Calculated properties

Compound  Symmetry  Method  Volume [Å³ per atom]  experiment
Ga₄P₃As  P-43m, cubic  DFT (PBEsol)  21  -
calcium stannate (CaSnO₃)  Imma, orthorhombic  DFT (PBEsol)  13  CaSnO3 (Pm-3m): volume = 10.97 Å³/atom (diffraction)
strontium orthovanadate (Sr₃V₂O₈)  R-3m, rhombohedral  r2SCAN meta-GGA  14  volume = 14.10 Å³/atom (diffraction)
GaAsSiO  P4/nmm, tetragonal  DFT (PBEsol)  17  -
LuCoBN  P4/nmm, tetragonal  r²SCAN+rVV10  11  -
LaAgTe2  P212121  HISS  33  -
HfTiSe4  P2/m  optB88-vdW  24  -
SrCaNCl  R3m, rhombohedral  vdW-DF-cx  21  -
TaMnIrTl  F-43m, cubic  HISS  16  -
HgIn₄Sb₄S  R3m, rhombohedral  HSE06 hybrid DFT  33  -
SrAgGa₂Sn  Imm2, orthorhombic  BLYP  26  -
Ba2AgAs  Fm-3m  DFT (PBEsol)  31  -